PET-MAD-S 1.6+D3(BJ) (machine-learned potential) gives Zn<sub>3</sub>Hg<sub>3</sub>Se<sub>4</sub>Te<sub>2</sub> [Cm] (biaxially strained by +0.8% in the (100) plane) a cell volume per atom of 27.7 Å^3/atom. HISS predicts that orthorhombic SnTi<sub>3</sub> (at 12 gigapascals) has a cell volume per atom of 16.2 Å^3/atom. PET-OMat-S (machine-learned potential) gives Zr<sub>6</sub>HfSc [P-6m2] a cell volume per atom of 23.3 Å^3/atom. DFT-r2SCAN gives NiPtCo<sub>5</sub>Fe<sub>7</sub> [P4mm] (at 5 gigapascals) a cell volume per atom of 11.5 Å^3/atom. DFT-r2SCAN gives NiCo<sub>3</sub>Ru<sub>3</sub> [I4mm] (remark: doubtful) a cell volume per atom of 12.3 Å^3/atom. DFT-r2SCAN predicts that Mg4Mo3WN8 [Imm2] (-1% biaxial strain in the (001) plane) has a cell volume per atom of 9.5 Å^3/atom. SevenNet-0 (machine-learned potential) predicts that TiSc<sub>2</sub>Sr<sub>3</sub>O<sub>9</sub> [P-3m1] has a cell volume per atom of 13.5 Å^3/atom. PET-OMat-S (machine-learned potential) predicts that Co<sub>3</sub>MoW<sub>2</sub> [Pmm2] (biaxially strained by +2.4% in the (010) plane) has a cell volume per atom of 13.4 Å^3/atom. vdW-DF-C09 predicts that K2CuAuI6 [I4/mmm] has a cell volume per atom of 36.4 Å^3/atom. PET-OMat-S (machine-learned potential) predicts that Au<sub>5</sub>Nb [Cmmm] has a cell volume per atom of 18.0 Å^3/atom. HSE06+D3 gives C<sub>6</sub>H<sub>12</sub>N<sub>2</sub>S<sub>4</sub> [P-1] a cell volume per atom of 10.9 Å^3/atom. DFT-r2SCAN predicts that GaAl2P3 [Cc] (-2% uniaxial strain along [100]) has a cell volume per atom of 20.2 Å^3/atom. PET-OMat-S (machine-learned potential) predicts that Ru6Al [R-3] has a cell volume per atom of 14.4 Å^3/atom. MACE-MPA-0 (machine-learned potential) predicts that Zr<sub>3</sub>CaSrO<sub>8</sub> [Cm] has a cell volume per atom of 15.4 Å^3/atom. DFT-PBEsol gives FeLa<sub>2</sub>LiO<sub>6</sub> [R-3] (uniaxial strain ∥ [0001]: -0.75%) (remark: not the ground state) a cell volume per atom of 11.0 Å^3/atom. DFT-PBEsol predicts that gallium bismide [Pm-3m] has a cell volume per atom of 24.6 Å^3/atom. DFT-PBEsol predicts that Bi<sub>3</sub>La<sub>5</sub> [P6<sub>3</sub>/mcm] has a cell volume per atom of 33.0 Å^3/atom. MACE-MPA-0 (machine-learned potential) gives Al<sub>3</sub>CoTa<sub>2</sub> [P6<sub>3</sub>/mmc] a cell volume per atom of 14.7 Å^3/atom. DFT-r2SCAN gives PdHgIn4 [P4/mmm] a cell volume per atom of 24.3 Å^3/atom. DFT-PBEsol gives Nb3Pt3Ge2Si [P-62m] a cell volume per atom of 15.4 Å^3/atom. HISS gives TiTa5Ge3 [R3] (+0.8% biaxial strain in the (0001) plane) a cell volume per atom of 17.9 Å^3/atom. PET-OMat-S (machine-learned potential) gives BiLa<sub>4</sub>As<sub>2</sub>Te [Cmmm] a cell volume per atom of 32.7 Å^3/atom. HSEsol+SOC predicts that VTaTi<sub>2</sub>Ge<sub>2</sub> [Immm] has a cell volume per atom of 15.4 Å^3/atom. PET-MAD-S 1.6+D3(BJ) (machine-learned potential) gives cubic rubidium trifluorocadmate [Pm-3m] a cell volume per atom of 16.9 Å^3/atom. PET-OMat-S (machine-learned potential) gives MnNb<sub>8</sub> [I4/mmm] a cell volume per atom of 17.5 Å^3/atom. HSE06+D3 predicts that PtTi<sub>3</sub>S<sub>8</sub> [R-3m] (biaxially strained by +1.5% in the (0001) plane) has a cell volume per atom of 20.2 Å^3/atom. PET-OMat-S (machine-learned potential) predicts that V<sub>6</sub>Ti<sub>2</sub>Zr [C2/m] has a cell volume per atom of 15.3 Å^3/atom. rVV10 gives C<sub>11</sub>H<sub>20</sub>N<sub>2</sub>O<sub>3</sub> [P1] (remark: doubtful: the cell isn't fully relaxed) a cell volume per atom of 8.2 Å^3/atom. Experimentally, C11H20N2O3 (P1) has a volume of 8.64 Å³/atom (298 K, diffraction). DFT-HSE06 predicts that wurtzite ZnO [P63mc] has a cell volume per atom of 12.0 Å^3/atom. As measured, it has a volume of 11.90 Å³/atom (293 K, diffraction). DFT-PBEsol gives Ag<sub>3</sub>Ni<sub>2</sub>Y<sub>3</sub> [P-62m] a cell volume per atom of 19.6 Å^3/atom. DFT-PBEsol gives copper thiochromite [I4<sub>1</sub>/amd] (biaxially strained by +1% in the (001) plane) a cell volume per atom of 16.4 Å^3/atom. Experiment gives unstrained CuCr2S4 (Fd-3m) a volume of 16.91 Å³/atom (diffraction). rev-vdW-DF2 predicts that Sr2AsI [R-3m] has a cell volume per atom of 35.8 Å^3/atom.